Ca3PbS4 (#123); HSE06; formation energy from the elements: -1.87 eV per atom
LaGa2 (#191); RPA@r²SCAN; formation energy from the elements: -0.78 eV per atom; vs measured: formation enthalpy = -208 kJ/mol (give or take 0.025, by direct synthesis calorimetry)
Au5Ag (P-62m); LDA; formation energy from the elements: -0.02 eV per atom
NaZn2AlO4 (#121); LDA; formation energy from the elements: -2.23 eV per atom
Y2Mn3NiGe4 (#21); PBEsol; formation energy from the elements: -0.56 eV per atom
Li5Br4F (#166); PBEsol; formation energy from the elements: -1.83 eV per atom
Zr2Cu4ZnAl (P-3m1); PBEsol; formation energy from the elements: -0.31 eV per atom
Na3SeO4H (#215); r²SCAN+D4; formation energy from the elements: -1.23 eV per atom